Computed values

[DFT (PBEsol)] B2 AlNi(110), 12.1 Å thick layer: vacuum work function = 4.8 eV; vs experiment: work function 4.81 eV (CsCl structure (B2), (110) face, photoemission low-energy cutoff)
[DFT (PBE)] C49 TiSi2(001), 5.3 Å thick layer: vacuum work function = 4.4 eV; vs experiment: TiSi2 (Fddd): work function 3.95 eV